Relaxed structures from a DFT study of Au on Zn's site in ZnTe (F-43m)

They can include metastable forms and reference structures, such as a clean host or a free molecule. Learned potentials proposed many of the starting structures, and made any amorphous part.

A periodic cell (AuTe27Zn26, charge +1), relaxed in r2SCAN+rVV10 with forces of up to 0.11 eV/Å left:
54
Lattice="9.1221 0 -9.1221 0 9.1221 -9.1221 9.1221 9.1221 0" pbc="T T T"
Te 10.676 10.658 -16.682
Te 13.683 13.688 -16.712
Te 16.733 16.653 -16.726
Zn 12.165 9.148 -15.196
Zn 15.199 12.171 -15.198
Te 10.649 7.591 -13.685
Te 7.615 10.63 -13.693
Te 13.685 10.637 -13.682
Te 10.656 13.684 -13.684
Te 16.71 13.688 -13.683
Te 13.681 16.741 -13.684
Zn 9.105 3.071 -12.164
Zn 6.082 6.109 -12.161
Zn 12.167 6.088 -12.162
Zn 9.132 9.126 -12.164
Zn 15.203 9.14 -12.168
Zn 6.077 12.155 -12.164
Zn 12.169 12.168 -12.167
Te 16.689 10.653 -10.683
Te 13.681 13.688 -10.655
Te 10.64 4.551 -10.641
Te 7.603 7.604 -10.639
Te 13.69 7.589 -10.647
Te 4.549 10.631 -10.625
Te 10.647 10.636 -10.646
Te 7.599 13.657 -10.645
Te 10.634 16.654 -10.639
Au 9.125 0.052 -9.119
Zn 6.081 3.068 -9.141
Zn 12.159 3.071 -9.103
Zn 3.043 6.084 -9.107
Zn 9.121 6.09 -9.122
Zn 6.078 9.126 -9.11
Zn 12.167 9.123 -9.13
Zn 9.124 12.164 -9.119
Te 7.599 4.551 -7.605
Te 4.556 7.592 -7.593
Te 10.638 7.601 -7.605
Te 7.597 10.636 -7.595
Te 13.694 10.63 -7.619
Te 10.648 13.658 -7.596
Zn 6.112 0.02 -6.111
Zn 3.048 3.034 -6.075
Zn 9.134 3.072 -6.08
Zn 0.013 6.08 -6.072
Zn 6.079 6.089 -6.077
Zn 12.163 6.106 -6.082
Zn 9.113 9.123 -6.076
Te 4.561 4.539 -4.559
Te 7.598 7.586 -4.555
Te 10.627 10.63 -4.551
Zn 3.012 0.022 -3.01
Zn 9.118 6.074 -3.045
Zn 6.083 6.08 -0.009

A periodic cell (AuTe27Zn26, charge +1, atomic moments summing to 1.4 μB), relaxed in r2SCAN+rVV10:
54
Lattice="9.1221 0 -9.1221 0 9.1221 -9.1221 9.1221 9.1221 0" pbc="T T T"
Te 10.711 10.639 -16.653
Te 13.688 13.683 -16.718
Te 16.699 16.711 -16.707
Zn 9.134 6.101 -15.2
Zn 9.128 12.167 -15.193
Te 10.645 7.592 -13.673
Te 7.606 10.637 -13.679
Te 13.685 10.655 -13.68
Te 10.648 13.683 -13.676
Te 16.719 13.682 -13.686
Te 13.683 16.709 -13.682
Zn 6.09 6.092 -12.152
Zn 9.126 9.127 -12.157
Zn 12.156 12.169 -12.155
Te 16.656 10.626 -10.712
Te 10.656 16.712 -10.669
Te 10.634 4.537 -10.632
Te 7.605 7.598 -10.638
Te 13.671 7.588 -10.646
Te 4.564 10.636 -10.636
Te 10.641 10.639 -10.64
Te 7.604 13.685 -10.639
Te 13.679 13.682 -10.645
Au 9.13 0.084 -9.113
Zn 6.08 3.041 -9.115
Zn 3.039 6.102 -9.107
Zn 9.122 6.085 -9.121
Zn 15.203 6.097 -9.132
Zn 6.086 9.126 -9.117
Zn 12.159 9.124 -9.126
Zn 3.05 12.167 -9.117
Zn 9.121 12.169 -9.122
Te 7.611 4.538 -7.609
Te 4.571 7.592 -7.599
Te 10.639 7.596 -7.605
Te 7.602 10.639 -7.602
Te 13.677 10.635 -7.607
Te 10.636 13.687 -7.606
Zn 6.074 0.024 -6.069
Zn 3.04 3.052 -6.082
Zn 6.085 6.069 -6.085
Zn 12.157 6.09 -6.087
Zn 9.119 9.124 -6.085
Zn 6.088 12.169 -6.087
Zn 3.075 9.112 -6.046
Te 4.56 4.548 -4.561
Te 7.597 7.589 -4.572
Te 10.637 10.636 -4.567
Zn 6.046 9.105 -3.075
Zn 3.052 0.024 -3.049
Zn 0.005 3.043 -3.043
Zn 6.084 3.049 -3.036
Zn 3.037 6.068 -3.036
Zn 9.113 6.096 -3.044

A periodic cell (AuTe27Zn26, charge -1), relaxed in r2SCAN+rVV10 with forces of up to 0.15 eV/Å left:
54
Lattice="9.1221 0 -9.1221 0 9.1221 -9.1221 9.1221 9.1221 0" pbc="T T T"
Zn 12.15 12.152 -18.201
Zn 15.212 15.209 -18.209
Te 10.679 10.667 -16.662
Te 13.678 13.674 -16.72
Te 16.705 16.697 -16.706
Zn 12.155 9.134 -15.193
Zn 9.138 12.153 -15.195
Zn 15.19 12.166 -15.187
Zn 12.161 15.191 -15.193
Zn 18.211 15.211 -15.209
Zn 15.207 18.205 -15.207
Te 10.632 7.585 -13.682
Te 7.585 10.629 -13.685
Te 13.678 10.625 -13.676
Te 10.633 13.672 -13.677
Te 16.72 13.674 -13.677
Te 13.675 16.709 -13.676
Zn 9.117 9.123 -12.165
Zn 15.199 9.132 -12.153
Zn 12.167 12.165 -12.165
Zn 15.195 15.192 -12.16
Zn 12.147 6.079 -12.145
Zn 18.203 12.148 -12.148
Zn 6.074 12.153 -12.147
Zn 9.148 15.207 -12.143
Zn 12.143 18.197 -12.141
Te 16.669 10.659 -10.678
Te 10.632 4.533 -10.634
Te 7.593 7.591 -10.637
Te 13.683 7.584 -10.633
Te 4.536 10.628 -10.637
Te 10.638 10.635 -10.638
Te 7.594 13.68 -10.639
Te 13.675 13.675 -10.633
Te 10.642 16.695 -10.647
Au 9.121 0.07 -9.106
Zn 9.115 6.066 -9.114
Zn 6.064 9.123 -9.113
Zn 12.168 9.121 -9.115
Zn 9.118 12.175 -9.113
Zn 15.198 12.151 -9.143
Zn 12.144 15.211 -9.146
Te 7.591 4.536 -7.596
Te 4.545 7.587 -7.597
Te 10.635 7.59 -7.595
Te 7.595 10.634 -7.593
Te 13.685 10.63 -7.589
Te 10.64 13.682 -7.591
Zn 6.083 6.084 -6.08
Zn 9.117 9.122 -6.061
Zn 12.152 12.154 -6.072
Te 4.554 4.552 -4.552
Te 7.599 7.585 -4.544
Te 10.639 10.63 -4.538

A periodic cell (AuTe27Zn26, atomic moments summing to 0.7 μB), relaxed in r2SCAN+rVV10 with forces of up to 0.11 eV/Å left:
54
Lattice="9.1221 0 -9.1221 0 9.1221 -9.1221 9.1221 9.1221 0" pbc="T T T"
Zn 12.155 12.178 -18.21
Te 10.682 10.665 -16.666
Te 13.682 13.685 -16.711
Te 16.726 16.673 -16.72
Zn 9.118 6.082 -15.197
Zn 12.163 9.138 -15.189
Zn 9.136 12.18 -15.197
Zn 15.196 12.166 -15.192
Te 10.643 7.588 -13.68
Te 7.605 10.632 -13.689
Te 13.682 10.635 -13.676
Te 10.649 13.683 -13.679
Te 16.711 13.687 -13.678
Te 13.679 16.735 -13.68
Zn 6.077 6.098 -12.158
Zn 12.157 6.077 -12.152
Zn 9.126 9.123 -12.163
Zn 15.197 9.13 -12.162
Zn 6.072 12.148 -12.157
Zn 12.168 12.166 -12.163
Zn 18.215 12.176 -12.156
Zn 9.125 15.194 -12.156
Zn 3.014 9.122 -12.133
Te 16.675 10.658 -10.685
Te 10.634 4.543 -10.634
Te 7.598 7.602 -10.635
Te 13.687 7.584 -10.64
Te 4.542 10.632 -10.625
Te 10.643 10.635 -10.641
Te 7.594 13.661 -10.642
Te 13.677 13.689 -10.646
Te 10.638 16.666 -10.642
Au 9.129 0.071 -9.117
Zn 3.034 6.082 -9.115
Zn 9.117 6.081 -9.117
Zn 6.071 9.123 -9.108
Zn 12.168 9.119 -9.124
Zn 9.121 12.164 -9.114
Zn 15.199 12.177 -9.144
Zn 6.087 15.201 -9.113
Te 7.596 4.545 -7.601
Te 4.55 7.59 -7.592
Te 10.636 7.599 -7.601
Te 7.596 10.634 -7.593
Te 13.691 10.631 -7.608
Te 10.645 13.664 -7.589
Zn 6.105 0.001 -6.103
Zn 3.042 3.027 -6.07
Zn 6.081 6.082 -6.078
Zn 12.162 6.095 -6.076
Zn 9.114 9.12 -6.068
Te 4.558 4.544 -4.556
Te 7.597 7.585 -4.55
Te 10.628 10.631 -4.543

A periodic cell (AuTe27Zn26, charge +2, atomic moments summing to 0.7 μB), relaxed in r2SCAN+rVV10:
54
Lattice="9.1221 0 -9.1221 0 9.1221 -9.1221 9.1221 9.1221 0" pbc="T T T"
Te 10.701 10.634 -16.662
Te 13.686 13.681 -16.713
Te 16.703 16.694 -16.712
Zn 9.142 6.099 -15.196
Te 10.647 7.59 -13.674
Te 7.612 10.633 -13.68
Te 13.685 10.651 -13.68
Te 10.653 13.681 -13.679
Te 16.715 13.68 -13.685
Te 13.683 16.714 -13.682
Zn 9.13 3.055 -12.166
Zn 6.09 6.102 -12.152
Zn 9.128 9.128 -12.156
Zn 12.157 12.171 -12.156
Te 16.667 10.619 -10.702
Te 10.65 16.694 -10.665
Te 10.634 4.54 -10.632
Te 7.605 7.598 -10.638
Te 13.673 7.587 -10.647
Te 4.563 10.631 -10.631
Te 10.643 10.635 -10.642
Te 7.604 13.673 -10.639
Te 13.682 13.679 -10.649
Au 9.132 0.063 -9.112
Zn 6.079 3.053 -9.111
Zn 12.172 3.058 -9.122
Zn 3.043 6.1 -9.099
Zn 9.122 6.093 -9.121
Zn 6.087 9.128 -9.115
Zn 12.157 9.126 -9.128
Zn 9.121 12.168 -9.121
Te 7.611 4.54 -7.61
Te 4.569 7.59 -7.597
Te 10.638 7.596 -7.605
Te 7.601 10.635 -7.601
Te 13.678 10.63 -7.612
Te 10.638 13.675 -7.605
Zn 6.08 0.038 -6.074
Zn 3.041 3.051 -6.08
Zn 9.123 3.059 -6.071
Zn 6.08 6.074 -6.081
Zn 12.157 6.101 -6.088
Zn 9.115 9.126 -6.086
Zn 6.087 12.171 -6.087
Zn 3.071 9.121 -6.049
Te 4.56 4.54 -4.561
Te 7.595 7.586 -4.571
Te 10.631 10.631 -4.565
Zn 6.051 9.114 -3.072
Zn 3.046 0.038 -3.043
Zn 6.082 3.049 -3.038
Zn 3.042 6.075 -3.04
Zn 9.104 6.092 -3.049
Zn 6.077 6.094 -0.018

A periodic cell (AuTe64Zn63, charge +1, atomic moments summing to 1.4 μB), relaxed in r2SCAN+rVV10:
128
Lattice="-12.1628 0 12.1628 0 12.1628 12.1628 -12.1628 12.1628 0" pbc="T T T"
Zn -6.082 6.085 0.008
Zn -6.082 3.046 3.04
Zn -9.122 6.087 3.04
Zn -3.036 6.07 3.033
Zn -12.157 9.133 3.042
Zn -6.078 9.116 3.042
Zn -12.16 15.199 3.048
Zn -3.054 0.014 3.052
Zn -9.073 12.153 3.089
Te -4.56 4.557 4.559
Te -7.601 7.598 4.561
Te -10.638 10.639 4.567
Te -13.681 13.678 4.564
Zn -6.082 0.02 6.08
Zn -9.123 3.046 6.08
Zn -3.042 3.047 6.081
Zn -12.155 6.086 6.08
Zn -6.083 6.081 6.079
Zn -0.011 6.087 6.082
Zn -15.198 9.126 6.085
Zn -9.12 9.116 6.085
Zn -3.045 9.115 6.074
Zn -6.081 12.149 6.081
Zn -12.158 12.163 6.088
Zn -9.122 15.204 6.088
Te -7.603 4.557 7.603
Te -10.642 7.595 7.606
Te -4.562 7.597 7.601
Te -13.681 10.64 7.603
Te -7.604 10.636 7.603
Te -16.721 13.682 7.604
Te -10.642 13.683 7.604
Te -13.683 16.723 7.603
Zn -9.11 0.014 9.107
Zn -6.082 3.047 9.12
Zn -15.201 6.084 9.124
Zn -9.129 6.07 9.126
Zn -3.041 6.088 9.12
Zn -18.239 9.126 9.127
Zn -12.162 9.122 9.124
Zn -6.087 9.116 9.117
Zn -15.201 12.163 9.124
Zn -9.122 12.164 9.123
Zn -3.087 12.156 9.074
Zn -12.162 15.206 9.124
Zn -6.086 15.203 9.122
Zn -9.126 18.247 9.126
Te -10.652 4.535 10.65
Te -13.681 7.597 10.644
Te -7.607 7.596 10.642
Te -16.722 10.64 10.644
Te -10.642 10.64 10.643
Te -4.567 10.639 10.637
Te -19.761 13.678 10.644
Te -13.683 13.682 10.642
Te -7.603 13.683 10.642
Te -16.721 16.723 10.642
Te -10.643 16.725 10.643
Te -13.68 19.77 10.645
Au -12.166 0.084 12.157
Zn -12.163 6.08 12.162
Zn -6.079 6.087 12.15
Zn -21.283 9.133 12.168
Zn -15.2 9.123 12.162
Zn -9.125 9.124 12.162
Zn -3.04 9.139 12.153
Zn -18.237 12.163 12.166
Zn -12.162 12.165 12.162
Zn -6.088 12.163 12.157
Zn -21.279 15.198 12.164
Zn -15.201 15.206 12.163
Zn -9.123 15.206 12.162
Zn -3.051 15.198 12.154
Zn -12.162 18.25 12.163
Te -13.675 4.535 13.673
Te -16.718 7.595 13.683
Te -10.644 7.597 13.681
Te -19.758 10.639 13.686
Te -13.682 10.64 13.683
Te -7.602 10.64 13.681
Te -16.721 13.683 13.683
Te -10.642 13.682 13.684
Te -4.562 13.678 13.68
Te -19.759 16.725 13.687
Te -13.682 16.725 13.682
Te -7.602 16.723 13.684
Te -16.722 19.765 13.682
Te -10.643 19.769 13.681
Te -13.706 22.794 13.716
Te -22.731 13.677 13.758
Zn -9.125 6.087 15.199
Zn -12.163 9.123 15.2
Zn -6.087 9.127 15.198
Zn -15.202 12.164 15.203
Zn -9.125 12.163 15.2
Zn -18.237 15.203 15.203
Zn -12.163 15.206 15.202
Zn -15.198 18.247 15.199
Te -13.683 7.595 16.718
Te -16.722 10.636 16.721
Te -10.643 10.64 16.722
Te -19.739 13.69 16.749
Te -13.683 13.683 16.722
Te -7.603 13.682 16.721
Te -22.801 16.725 16.729
Te -16.721 16.728 16.722
Te -10.641 16.723 16.723
Te -19.765 19.763 16.723
Te -13.682 19.763 16.724
Te -16.73 22.799 16.73
Zn -9.127 9.127 18.238
Zn -12.168 12.164 18.236
Zn -15.202 15.204 18.239
Zn -18.243 18.25 18.245
Te -16.748 13.689 19.739
Te -13.688 10.638 19.757
Te -10.645 13.678 19.762
Te -19.766 16.728 19.766
Te -13.687 16.727 19.757
Te -22.806 19.765 19.766
Te -16.722 19.764 19.766
Te -19.757 22.799 19.758
Zn -12.171 9.138 21.284
Zn -12.172 15.199 21.273
Te -13.756 13.684 22.73
Te -16.731 16.726 22.8
Te -19.763 19.763 22.805
Te -22.772 22.793 22.779

A periodic cell (AuTe64Zn63, charge -1), relaxed in r2SCAN+rVV10:
128
Lattice="-12.1628 0 12.1628 0 12.1628 12.1628 -12.1628 12.1628 0" pbc="T T T"
Te -13.688 13.679 4.55
Te -4.561 4.558 4.561
Te -7.603 7.6 4.561
Te -10.644 10.636 4.553
Zn -6.083 6.082 6.082
Zn -9.13 9.129 6.075
Zn -12.165 12.164 6.062
Zn -15.197 15.196 6.074
Te -7.604 4.557 7.604
Te -10.642 7.597 7.602
Te -4.561 7.6 7.603
Te -13.682 10.641 7.6
Te -7.601 10.639 7.601
Te -16.725 13.681 7.602
Te -10.645 13.678 7.599
Te -13.684 16.722 7.601
Zn -9.133 6.07 9.132
Zn -12.167 9.119 9.12
Zn -6.076 9.129 9.13
Zn -15.207 12.158 9.12
Zn -9.12 12.166 9.119
Zn -18.254 15.195 9.131
Zn -12.16 15.206 9.12
Zn -15.197 18.25 9.129
Te -10.643 4.54 10.644
Te -13.681 7.595 10.645
Te -7.602 7.597 10.642
Te -16.727 10.641 10.645
Te -10.642 10.639 10.643
Te -4.552 10.636 10.645
Te -19.778 13.679 10.641
Te -13.684 13.681 10.643
Te -7.599 13.678 10.645
Te -16.725 16.722 10.643
Te -10.645 16.724 10.645
Te -13.684 19.771 10.642
Au -12.164 0.052 12.164
Zn -12.164 6.059 12.163
Zn -15.207 9.119 12.159
Zn -9.121 9.119 12.166
Zn -18.265 12.164 12.162
Zn -12.164 12.163 12.163
Zn -6.063 12.163 12.164
Zn -21.286 15.199 12.196
Zn -15.207 15.206 12.167
Zn -9.12 15.206 12.159
Zn -18.242 18.247 12.168
Zn -12.163 18.264 12.164
Zn -15.195 21.291 12.193
Te -13.685 4.542 13.684
Te -16.725 7.598 13.685
Te -10.645 7.595 13.681
Te -19.775 10.637 13.683
Te -13.684 10.639 13.684
Te -7.6 10.641 13.682
Te -22.758 13.721 13.735
Te -16.727 13.678 13.681
Te -10.642 13.681 13.684
Te -4.551 13.679 13.686
Te -19.752 16.734 13.686
Te -13.681 16.724 13.681
Te -7.601 16.723 13.684
Te -16.733 19.754 13.686
Te -10.642 19.772 13.685
Te -13.711 22.77 13.712
Zn -15.195 6.072 15.194
Zn -18.252 9.129 15.196
Zn -12.16 9.119 15.206
Zn -21.284 12.182 15.206
Zn -15.207 12.166 15.206
Zn -9.121 12.158 15.206
Zn -24.298 15.2 15.205
Zn -18.247 15.205 15.207
Zn -12.167 15.206 15.206
Zn -6.075 15.196 15.196
Zn -21.284 18.242 15.206
Zn -15.206 18.247 15.206
Zn -9.13 18.251 15.196
Zn -18.243 21.281 15.206
Zn -12.194 21.291 15.195
Zn -15.198 24.288 15.195
Te -13.685 7.598 16.725
Te -16.725 10.639 16.726
Te -10.645 10.641 16.727
Te -19.753 13.682 16.736
Te -13.681 13.678 16.727
Te -7.601 13.681 16.725
Te -22.804 16.734 16.738
Te -16.724 16.722 16.724
Te -10.643 16.723 16.726
Te -19.764 19.761 16.725
Te -13.686 19.753 16.734
Te -16.735 22.799 16.735
Zn -18.244 12.169 18.245
Zn -21.283 15.205 18.242
Zn -15.207 15.205 18.247
Zn -24.321 18.247 18.247
Zn -18.245 18.244 18.244
Zn -12.17 18.246 18.243
Zn -21.284 21.281 18.246
Zn -15.206 21.281 18.242
Zn -18.246 24.321 18.245
Zn -15.197 9.129 18.251
Zn -12.162 12.164 18.264
Zn -9.131 15.195 18.252
Te -13.682 10.637 19.775
Te -16.734 13.682 19.755
Te -10.641 13.679 19.777
Te -19.764 16.722 19.765
Te -13.686 16.733 19.754
Te -22.803 19.754 19.757
Te -16.725 19.761 19.765
Te -19.755 22.799 19.756
Zn -15.206 12.181 21.284
Zn -18.243 15.205 21.282
Zn -12.196 15.198 21.285
Zn -21.283 18.246 21.283
Zn -15.207 18.241 21.283
Zn -24.296 21.291 21.294
Zn -18.247 21.281 21.283
Zn -21.295 24.288 21.293
Te -13.734 13.721 22.757
Te -16.737 16.734 22.804
Te -19.756 19.754 22.804
Te -22.78 22.771 22.78
Zn -15.206 15.199 24.295
Zn -18.248 18.247 24.32
Zn -21.294 21.292 24.295

A periodic cell (AuTe64Zn63, atomic moments summing to 0.7 μB), relaxed in r2SCAN+rVV10:
128
Lattice="-12.1628 0 12.1628 0 12.1628 12.1628 -12.1628 12.1628 0" pbc="T T T"
Zn -6.086 6.087 0.004
Zn -3.012 0 3.014
Zn -9.121 6.079 3.042
Zn -12.161 9.115 3.046
Zn -6.087 9.126 3.038
Te -13.674 13.68 4.55
Te -4.56 4.554 4.561
Te -7.601 7.597 4.562
Te -10.64 10.64 4.556
Zn -6.081 0.01 6.081
Zn -3.037 3.034 6.073
Zn -12.159 6.088 6.077
Zn -6.082 6.078 6.083
Zn -0.004 6.087 6.086
Zn -15.201 9.127 6.08
Zn -9.125 9.125 6.078
Zn -3.038 9.125 6.086
Zn -12.158 12.162 6.072
Zn -6.08 12.163 6.083
Te -7.603 4.553 7.604
Te -10.64 7.599 7.603
Te -4.561 7.596 7.602
Te -13.681 10.643 7.6
Te -7.6 10.637 7.602
Te -16.724 13.679 7.603
Te -10.643 13.68 7.601
Te -13.685 16.717 7.6
Zn -15.205 6.087 9.121
Zn -9.126 6.077 9.127
Zn -3.042 6.078 9.122
Zn -18.245 9.127 9.125
Zn -12.165 9.123 9.121
Zn -6.076 9.126 9.126
Zn -15.204 12.161 9.123
Zn -9.12 12.164 9.121
Zn -18.256 15.195 9.13
Zn -12.161 15.204 9.121
Zn -9.122 18.245 9.123
Zn -12.165 21.275 9.118
Te -10.644 4.551 10.645
Te -13.682 7.601 10.644
Te -7.602 7.599 10.642
Te -16.727 10.644 10.645
Te -10.642 10.64 10.643
Te -4.552 10.639 10.641
Te -13.683 13.681 10.643
Te -7.599 13.679 10.644
Te -16.727 16.717 10.641
Te -10.642 16.722 10.644
Te -13.686 19.755 10.64
Te -19.781 13.678 10.655
Au -12.158 0.06 12.161
Zn -12.163 6.078 12.163
Zn -6.076 6.088 12.159
Zn -15.205 9.123 12.161
Zn -9.121 9.123 12.165
Zn -18.256 12.161 12.169
Zn -12.163 12.164 12.163
Zn -6.069 12.16 12.158
Zn -21.284 15.222 12.188
Zn -15.205 15.204 12.165
Zn -9.12 15.203 12.161
Zn -12.161 18.25 12.165
Zn -15.202 21.28 12.162
Zn -9.121 21.279 12.164
Te -13.681 4.551 13.682
Te -16.723 7.599 13.685
Te -10.643 7.601 13.683
Te -19.773 10.64 13.687
Te -13.683 10.64 13.684
Te -7.599 10.643 13.682
Te -22.756 13.723 13.739
Te -16.725 13.679 13.683
Te -10.641 13.681 13.684
Te -4.546 13.679 13.674
Te -19.749 16.739 13.689
Te -13.682 16.722 13.684
Te -7.598 16.718 13.686
Te -16.727 19.76 13.685
Te -10.638 19.758 13.688
Te -13.686 22.743 13.693
Zn -15.2 6.077 15.199
Zn -9.12 6.088 15.206
Zn -12.161 9.123 15.205
Zn -6.08 9.128 15.201
Zn -21.277 12.182 15.215
Zn -15.206 12.164 15.206
Zn -9.122 12.16 15.203
Zn -24.304 15.224 15.21
Zn -18.244 15.204 15.207
Zn -12.165 15.203 15.206
Zn -6.072 15.196 15.198
Zn -15.203 18.245 15.204
Te -13.685 7.599 16.724
Te -16.724 10.637 16.725
Te -10.643 10.643 16.727
Te -19.75 13.682 16.739
Te -13.681 13.679 16.727
Te -7.601 13.68 16.724
Te -22.8 16.739 16.741
Te -16.723 16.724 16.724
Te -10.64 16.718 16.728
Te -19.762 19.77 16.726
Te -13.684 19.759 16.73
Te -16.718 22.808 16.719
Zn -9.124 9.127 18.245
Zn -21.283 15.204 18.244
Zn -15.205 15.204 18.245
Zn -18.244 18.25 18.245
Zn -12.167 12.161 18.256
Zn -9.128 15.196 18.253
Te -13.687 16.739 19.75
Te -13.685 10.639 19.772
Te -16.735 13.682 19.753
Te -10.651 13.679 19.778
Te -19.764 16.725 19.765
Te -22.803 19.758 19.759
Te -16.724 19.77 19.764
Te -19.768 22.808 19.77
Zn -15.21 12.18 21.277
Zn -9.149 12.161 21.311
Zn -18.244 15.204 21.283
Zn -12.186 15.222 21.281
Te -13.731 13.722 22.754
Te -16.738 16.738 22.802
Te -19.759 19.759 22.805
Te -22.799 22.74 22.795
Zn -15.205 15.22 24.301

A periodic cell (AuTe27Zn26, charge +2, net moment 1 μB), relaxed in HSE06:
54
Lattice="9.1221 0 -9.1221 0 9.1221 -9.1221 9.1221 9.1221 0" pbc="T T T"
Te 13.689 13.685 -16.712
Te 16.689 16.697 -16.702
Te 10.718 10.629 -16.643
Te 10.647 7.591 -13.666
Te 7.613 10.632 -13.673
Te 13.685 10.66 -13.68
Te 10.654 13.686 -13.675
Te 16.714 13.682 -13.686
Te 13.683 16.71 -13.682
Zn 9.129 9.128 -12.15
Zn 12.153 12.168 -12.153
Zn 6.094 6.104 -12.149
Te 16.651 10.608 -10.718
Te 13.68 13.681 -10.65
Te 10.659 16.697 -10.68
Te 10.634 4.541 -10.631
Te 7.607 7.598 -10.637
Te 13.665 7.587 -10.648
Te 4.57 10.631 -10.63
Te 10.64 10.636 -10.64
Te 7.602 13.668 -10.641
Au 9.135 0.075 -9.109
Zn 6.073 3.052 -9.101
Zn 3.046 6.1 -9.086
Zn 9.123 6.096 -9.12
Zn 6.093 9.128 -9.114
Zn 12.151 9.125 -9.129
Zn 9.121 12.165 -9.122
Te 7.613 4.541 -7.609
Te 4.577 7.591 -7.597
Te 10.637 7.597 -7.605
Te 7.603 10.636 -7.603
Te 13.669 10.628 -7.611
Te 10.638 13.67 -7.605
Zn 6.069 0.057 -6.064
Zn 3.042 3.054 -6.079
Zn 9.119 3.061 -6.064
Zn 0.032 6.098 -6.071
Zn 6.08 6.069 -6.081
Zn 12.153 6.103 -6.091
Zn 9.114 9.125 -6.092
Zn 6.091 12.168 -6.09
Zn 3.086 9.106 -6.035
Te 4.56 4.54 -4.561
Te 7.594 7.586 -4.58
Te 10.632 10.629 -4.574
Zn 3.056 0.057 -3.054
Zn 0.018 3.054 -3.05
Zn 9.091 6.089 -3.055
Zn 6.034 9.096 -3.089
Zn 6.081 3.051 -3.041
Zn 3.041 6.07 -3.041
Zn 3.056 3.059 -0.006
Zn 6.071 6.092 -0.032

A periodic cell (AuTe27Zn26, charge +1, net moment 2 μB), relaxed in HSE06:
54
Lattice="9.1221 0 -9.1221 0 9.1221 -9.1221 9.1221 9.1221 0" pbc="T T T"
Te 13.691 13.686 -16.716
Te 16.687 16.71 -16.699
Te 10.732 10.637 -16.629
Zn 9.121 12.169 -15.186
Te 10.647 7.594 -13.663
Te 7.608 10.637 -13.67
Te 13.684 10.664 -13.681
Te 10.65 13.687 -13.674
Te 16.718 13.684 -13.687
Te 13.683 16.707 -13.682
Zn 9.126 9.126 -12.151
Zn 12.153 12.164 -12.153
Zn 6.094 6.094 -12.148
Te 16.636 10.616 -10.732
Te 10.664 16.71 -10.681
Te 10.633 4.539 -10.631
Te 7.607 7.598 -10.637
Te 13.662 7.59 -10.647
Te 4.573 10.636 -10.635
Te 10.639 10.64 -10.639
Te 7.603 13.679 -10.641
Te 13.678 13.683 -10.647
Au 9.133 0.109 -9.111
Zn 6.074 3.041 -9.104
Zn 3.046 6.099 -9.091
Zn 9.123 6.086 -9.12
Zn 6.093 9.125 -9.117
Zn 12.152 9.123 -9.126
Zn 3.056 12.168 -9.125
Zn 9.121 12.166 -9.123
Te 7.613 4.539 -7.609
Te 4.58 7.594 -7.597
Te 10.638 7.597 -7.605
Te 7.604 10.64 -7.604
Te 13.668 10.633 -7.607
Te 10.637 13.68 -7.605
Zn 6.064 0.047 -6.059
Zn 3.042 3.055 -6.08
Zn 0.027 6.098 -6.072
Zn 6.084 6.062 -6.085
Zn 12.153 6.091 -6.091
Zn 9.117 9.123 -6.091
Zn 6.091 12.164 -6.09
Zn 3.091 9.094 -6.03
Te 4.56 4.549 -4.561
Te 7.595 7.59 -4.582
Te 10.636 10.634 -4.576
Zn 3.062 0.048 -3.058
Zn 9.097 6.09 -3.053
Zn 6.028 9.085 -3.094
Zn 0.014 3.042 -3.05
Zn 6.082 3.053 -3.039
Zn 3.037 6.062 -3.037
Zn 6.072 6.092 -0.026

A periodic cell (AuTe27Zn26, net moment 1 μB), relaxed in HSE06:
54
Lattice="9.1221 0 -9.1221 0 9.1221 -9.1221 9.1221 9.1221 0" pbc="T T T"
Zn 12.16 12.184 -18.217
Te 10.694 10.679 -16.655
Te 13.687 13.689 -16.709
Te 16.726 16.648 -16.718
Zn 12.167 9.132 -15.185
Zn 15.196 12.162 -15.192
Te 10.646 7.589 -13.674
Te 7.609 10.634 -13.683
Te 13.681 10.636 -13.676
Te 10.65 13.687 -13.674
Te 16.708 13.69 -13.684
Te 13.68 16.735 -13.681
Zn 9.1 3.062 -12.161
Zn 6.08 6.097 -12.154
Zn 12.158 6.075 -12.152
Zn 9.127 9.121 -12.159
Zn 15.194 9.127 -12.166
Zn 6.071 12.149 -12.159
Zn 12.166 12.162 -12.162
Te 16.665 10.674 -10.698
Te 10.634 4.549 -10.635
Te 7.6 7.602 -10.634
Te 13.68 7.588 -10.643
Te 4.548 10.633 -10.623
Te 10.644 10.636 -10.641
Te 7.595 13.654 -10.641
Te 13.673 13.69 -10.648
Te 10.634 16.646 -10.638
Au 9.125 0.075 -9.115
Zn 6.076 3.06 -9.136
Zn 3.042 6.073 -9.099
Zn 9.118 6.081 -9.117
Zn 6.074 9.121 -9.107
Zn 12.164 9.118 -9.124
Zn 9.121 12.156 -9.114
Te 7.598 4.55 -7.601
Te 4.557 7.592 -7.588
Te 10.635 7.6 -7.601
Te 7.595 10.635 -7.592
Te 13.686 10.633 -7.611
Te 10.644 13.656 -7.591
Zn 6.108 0.015 -6.104
Zn 3.045 3.028 -6.069
Zn 9.133 3.063 -6.071
Zn 0.014 6.071 -6.066
Zn 6.079 6.077 -6.078
Zn 12.158 6.094 -6.079
Zn 9.113 9.118 -6.072
Te 4.557 4.545 -4.555
Te 7.592 7.587 -4.558
Te 10.626 10.634 -4.55
Zn 3.01 0.013 -3.008
Zn 9.106 6.066 -3.043
Zn 6.077 6.071 -0.009
